First-principles data

Within r2SCAN+DMFT at 600 K with a fixed double counting, La6FeRu (P2_1/m) (double counting: fixed, bands: r2scan, kelvin: 600) is found to have a relative DMFT spectral weight of the magnetic ions at the poorer gap edge (taken as 0 for no gap or a gap set by a wide band) of 0.00 %.

Ga7Al4As11 (Imm2) was studied in r²SCAN, where its shear modulus of elasticity equals 47 GPa and its Young's modulus equals 115 GPa.

Within r²SCAN, BaCu3O4 (Cmmm) is found to have a mean atomic volume of 14.9 Å³ per atom. In the lab, it shows a volume of 14.80 Å³/atom (diffraction).

Within r²SCAN, Zr3Nb2Ge3 (P63/mcm) is found to have a shear modulus of elasticity of 73 GPa and a Young's modulus of 188 GPa.

Zr5B3 (I4/mcm) was studied in r²SCAN, where its maximum local magnetic moment equals 0.63 Bohr magnetons, its magnetic polarization J equals 0.24 T and its absolute spin polarisation at the Fermi level equals 33 %.

V3Cr2GaSn2 (I4/m) was studied in r²SCAN, where its mean atomic volume equals 16.4 Å³ per atom.

The (0001) surface of VTe2 (P-3m1) was studied in r2SCAN+D4, where its surface energy σ equals 0.16 J m⁻².

VPdAu (C2/m) was studied in r²SCAN, where its theoretical band gap equals 0.00 eV.

Within r²SCAN, Ta4Mo2Fe7 (R-3m) is found to have a maximum local magnetic moment of 2.59 Bohr magnetons, a magnetic polarization J of 0.00 T, an absolute spin polarisation at the Fermi level of 0.00 % and an energy of the lowest non-ferromagnetic order relative to the ferromagnetic state of -36 meV per magnetic atom.

CuNi2PtO5 (C2/m) was studied in r2SCAN+U, where its formation enthalpy equals -0.94 eV atom⁻¹.

Within r²SCAN, fluorite-type PtGa2 (Fm-3m) is found to have a bulk modulus B_0 of 135 GPa.

Cu4Bi2O (P1) was studied in r2SCAN+rVV10, where its theoretical band gap equals 0.00 eV.